First-principles data

We ran LDA on tetragonal ThNiRhAl2 (space group P4/nmm) and found that its mass per unit volume is 8.85 g cm⁻³, its signed distance to the hull of all other phases (positive above) is 58 meV atom⁻¹ and its density of states at the Fermi level is 0.67 per eV per atom.
We ran r2SCAN on tetragonal La5Si4 (space group P41212) and found that its area-weighted mean surface energy from the Wulff construction is 0.94 J m-2, its fraction of the Wulff shape covered by the predominant {hkl} family is 35 %, its flatness of the equilibrium crystal shape is 1.05, its elongation of the crystal's equilibrium form is 1, its sphericity Ψ of the equilibrium particle shape is 0.97 and its formation energy E_f of 5 nm NPs is -0.560 eV/atom.
When the (0001) surface of rhombohedral Pt8Cu3Ag5 (space group R-3m) is calculated with RPA, on RPBE's structures, the OH adsorption energy E_ads calculated within the random-phase approximation (RPA) is 0.63 eV, the oxygen adsorption energy in the random phase approximation is 0.89 eV and the E_ads(O) − E_ads(OH) (RPA) is 0.26 eV.
We ran HSE06 on CsGaTiO4 (space group Pna21) and found that its atomic volume is 19.2 Å³ per atom.
We ran r2SCAN on trigonal NaLi7V8B18F2 (space group P3m1) and found that its total magnetic moment per atom is 0.00 μ_B/atom.
When Sc6V7C12 (space group R-3) is calculated with r2SCAN, the total magnetic moment per atom is 0.00 μ_B/atom.
We ran r2SCAN on the (001) surface of Bi2BeS4 (space group P21/c) and found that its γ_surf is 0.37 J m-2.
We ran the study of doping limits (r²SCAN, against HSE06's band edges) on monoclinic K15Sc7Ir8O30 (space group C2/m) and found that its p-type Fermi-level pinning energy above the valence-band maximum is -1.63 eV.
When NaGaTi2O6 (space group Cmcm) is calculated with r²SCAN+rVV10, the mass per unit volume is 3.98 g cm⁻³, the signed distance to the hull of all other phases (positive above) is 46 meV atom⁻¹ and the energy of cohesion is 5.95 eV/atom.
We ran r2SCAN on Sc3ZrN (space group Pm-3m) and found that its rigidity modulus is 53 GPa and its Young's modulus is 135 GPa.
We ran r2SCAN on trigonal Ga2Nb3HS6 (space group P-3c1) and found that its total magnetic moment per atom is 0.00 μ_B/atom.
When triclinic Bi5Mo2O11Cl5 (space group P-1) is calculated with r²SCAN+D4, the rigidity modulus is 30 GPa and the Young's modulus is 74 GPa.
We ran r2SCAN on Ba2SmGaS5 (space group Ima2) and found that its atomic volume is 25.2 Å³ per atom.
When Hf3OsSi3 (space group Cmcm) is calculated with r2SCAN, the bulk elastic modulus is 188 GPa.
When the (001) surface of Fe8CuGa (space group P4/mmm) (slab: large) is calculated with r2SCAN, the r²SCAN adsorption energy of H is -0.43 eV, the r²SCAN adsorption energy of N is -1.46 eV and the r2SCAN-calculated ΔΔE_ads(H − N) is 1.03 eV.
When monoclinic WAs2O7 (space group P21/c) is calculated with r²SCAN+U, the first-stage gravimetric O2 release capacity is 3.6 %.
When orthorhombic Ta3W (space group Immm) is calculated with r2SCAN, the atomic volume is 17.4 Å³ per atom.
We ran r2SCAN on the (110) surface of KBa7In4Nb4O24 (space group P-43m) and found that its γ_surf is 1.31 J m-2.
When the (0001) surface of rhombohedral Rb2Hf6N9 (space group R-3) is calculated with r2SCAN, the γ_surf is 0.38 J m-2.
We ran r²SCAN+rVV10 on tetragonal Sr4AcAsSe4 (space group I4/mmm) and found that its rigidity modulus is 33 GPa and its Young's modulus is 81 GPa.
When orthorhombic SmMgSi (space group Pnma) is calculated with r2SCAN (remark: 4f moments left out; the magnetic order is undecided), the maximum magnetic moment on an individual atom is 0.20 μB, the net magnetization is 0.10 T, the magnitude of the spin polarisation P at the Fermi energy is 8 % and the ferromagnetic stabilization energy relative to the lowest competing magnetic order is 3 meV per magnetic atom.
When the (21-31) surface of Zr2VAl3 (space group R-3m) is calculated with r2SCAN, the γ_surf is 2.03 J m-2.
We ran a search for hops corrected in HSE06 (with a learned potential, which alone relaxed some or all structures) on SrIn2O4 (space group Fd-3m) (ion: H, by: interstitial, directions: 3) (remark: here with no correction for the supercell's size) and found that its 3D migration barrier of interstitial H (HSE06) is 0.55 eV.
We ran HSE06 on ilmenite-type magnesium metastannate (space group R-3) and found that its theoretical minimum direct energy gap is 4.76 eV.
When YFeSb2O6 (space group P-31c) is calculated with r²SCAN+U, the bulk elastic modulus is 28 GPa.
We ran r2SCAN on tetragonal Zn4P2BrCl (space group I-42m) and found that its total magnetic moment per atom is 0.00 μ_B/atom.
When cubic Tb2CdTe4 (space group Fd-3m) is calculated with r²SCAN+rVV10, the mass per unit volume is 6.33 g cm⁻³ and the signed distance to the hull of all other phases (positive above) is 24 meV atom⁻¹.
We ran r2SCAN on the (103) surface of orthorhombic ScWOs (space group Imma) and found that its work function φ is 3.91 eV.
When β-tellurium(VI) oxide is calculated with HSE06, the theoretical minimum direct energy gap is 2.95 eV and the theoretical Eg (with SOC) is 2.94 eV. When it is measured, the optical gap is 3.1 eV (at an unstated temperature, by diffuse reflectance).
We ran r2SCAN on the (001) surface of MgCdSn2As4 (space group I-4) and found that its γ_surf is 0.70 J m-2.
We ran HSE06 on rhombohedral Sn3Sb2Te3 (space group R3m) and found that its theoretical minimum direct energy gap is 0.25 eV.
We ran r²SCAN+rVV10 on the (110) surface of AcSCl (space group F-43m) and found that its ionization potential is 5.32 eV.